rhombohedral Sn2BiNbO6 (space group R3, #146) / r²SCAN+rVV10 / calculated smallest direct gap: 2.578 eV
MgZnO2 (space group R3m), at 10 GPa / DD-RSH-CAM / calculated smallest direct gap: 5.333 eV [measured: MgZnO2 (alloy, P63mc): band gap = 4.5 eV (film)]
rhombohedral ScIn2AlN4 (space group R-3m, #166) / DFT-LDA / calculated smallest direct gap: 1.734 eV
rhombohedral ordered In0.8Ga0.2N (space group R-3m, #166) / DFT (PBEsol) / calculated smallest direct gap: 0.301 eV [measured: In0.8Ga0.2N (alloy, P63mc): band gap = 0.98 eV (film, 10 K, photoluminescence)]
tetragonal AgCuZnSiTe4 (space group I-4, #82) / HISS / calculated smallest direct gap: 1.262 eV
orthorhombic Li2CdGeSe2Te2 (space group Fmm2, #42), biaxially strained by +1% in the (010) plane / DFT (PBEsol) / calculated smallest direct gap: 0.498 eV
Al2BAs3 (space group P3m1), +1% biaxial strain in the (0001) plane / DFT-LDA / calculated smallest direct gap: 0.364 eV
tetragonal Cd2GeS4 (space group I-4, #82), lattice parameters set to Cd2GeSe4 values / HSE06 hybrid DFT / calculated smallest direct gap: 2.509 eV
tetragonal MgHgSn2P4 (space group I-4, #82), uniaxially strained by -1.6% along [001] / LMBJ / calculated smallest direct gap: 1.239 eV
Cs2Ac2SeS3 (space group Pm), -0.8% uniaxial strain along [100] / DD-RSH-CAM / calculated smallest direct gap: 4.262 eV
Y2In2AlN5 (space group R-3m) / GW (G₀W₀@r²SCAN) / calculated smallest direct gap: 2.481 eV
rhombohedral InGa3P3As (space group R3m, #160), biaxially strained by -0.5% in the (0001) plane / r²SCAN0 / calculated smallest direct gap: 2.102 eV